Calculated properties

Crystal; Space group; Case; Method; Result; experiment
Al4GaSb5; Imm2, no. 44; -; the study of doping limits (r²SCAN+rVV10, against HSE06's band edges); "EC − EF at the n-type doping limit 0.07 eV; EF − EV at the p-type doping limit -0.56 eV; lower of the n-type and p-type doping limits -0.56 eV"; -
NbSmN2 (103) surface; Pnma, no. 62; -; r²SCAN; surface energy σ 1.9 J/m2; -
MoSc6O12 (0001) surface; R-3, no. 148; -; r²SCAN; surface energy σ 0.8 J/m2; -
Ir; -; -; r²SCAN; "current spin polarisation (positive for majority spin) 0.00 %; lowest intraband plasma frequency over all polarization directions 10.85 eV; free-carrier plasma frequency along the direction where it is highest 10.85 eV; bulk resistivity times mean free path, ρ0λ 3.7 10⁻¹⁶ Ω m²; minimum ρλ over the transport axes 3.7 10⁻¹⁶ Ω m²; ρλ along the worst axis 3.7 10⁻¹⁶ Ω m²"; Ir (Fm-3m): product of resistivity and mean free path 3.8 10⁻¹⁶ Ω m² (film, 295 K, by Fuchs' model, Fuchs-Sondheimer fit of resistivity against thickness)
La3CuGe3; Imm2; (001) surface; r²SCAN; r²SCAN adsorption energy E_ads of molecularly adsorbed CH4 -0.09 eV; -
Sn2Rh2Ba (116) surface; I4/mmm, no. 139; -; PBEsol; WF 3.6 eV; -
KGaS2O8; C2/m, no. 12; -; r²SCAN; net spin moment 0.0 μB per atom; -
orthorhombic GaLiSe2; -; -; r²SCAN; "modulus of rigidity 19 GPa; Young's modulus E 50 GPa"; -